Q: What does DFT-PBEsol give for SiC (space group P3m1) (+2% uniaxial strain along [1-100])?
A: The lattice constant a is 3.127 Å, the lattice constant c is 7.822 Å, the density is 3.052 g/cm³, the mean distance to the nearest neighbour is 1.800 Å, the shortest distance from Si to its first shell of neighbours is 1.888 Å and the longest distance from Si to its first shell of neighbours is 1.925 Å.
Measurements on unstrained SiC (4-layer polytype, P63mc) find a density of 3.2 g/cm³ (ceramic, sintered, mixed 4H/6H, powder with 1.69 wt% O).

Task: estimate the DFT-PBEsol result for LiBSiO4 (space group I-4) (at 5 GPa).
Answer: lattice constant a 4.331 Å, lattice constant c 6.755 Å, density 2.878 g/cm³, mean distance to the nearest neighbour 1.560 Å, shortest distance from B to its first shell of neighbours 1.466 Å and longest distance from B to its first shell of neighbours 1.466 Å
Experimentally, LiBSiO4 (I-4) at ambient pressure has a = 4.379, c = 6.778 Å (single crystal, single-crystal diffraction).